Q: What does DFT-PBEsol give for cesium lutetium telluride (CsLuTe2) [R-3m, No. 166]?
A: The lowest optical phonon at the zone centre (negative if imaginary) is 51.14 cm⁻¹, the mean electronic relative permittivity is 7.048, the long-wavelength refractive index (mean over directions) is 2.655 and the birefringence (extraordinary less ordinary index) is -0.337.

Task: estimate the LC-ωPBE result for AlB2P2As [Imm2, No. 44] (biaxial ε_∥ = +0.5%, (100) plane).
Answer: theoretical smallest direct gap 6.060 eV

Task: estimate the PET-OMat-S (machine-learned potential) result for Ga2AlNSb2 [Imm2, No. 44] (remark: without LO-TO splitting).
Answer: highest zone-center phonon frequency 495 cm-1

Q: What does DFT-r2SCAN give for BaAuZn2Ga [I4mm]?
A: The volume is 22.2 Å³/atom.

Task: estimate the r²SCAN+D3(BJ)-ATM result for CsSrCO3F [P-6m2, No. 187].
Answer: volume 17.4 Å³/atom

Q: What does DFT-HSE06 give for Cd2PtAg [P4/mmm]?
A: The volume is 18.1 Å³/atom.

Task: estimate the DFT-r2SCAN result for V5RuGa2 [P-4m2].
Answer: density 7.728 g/cm³, mean distance to the nearest neighbour 2.430 Å, lattice constant a 4.711 Å, lattice constant c 4.794 Å and mean distance from the Ga site to its 12 nearest neighbours 2.649 Å

When CaAl2O4 (P21/c) is measured, the volume is 12.76 Å³/atom (diffraction).
Q: What does MACE-MPA-0 (machine-learned potential) give for CaAl2O4 [Cmcm]?
A: The volume is 9.8 Å³/atom.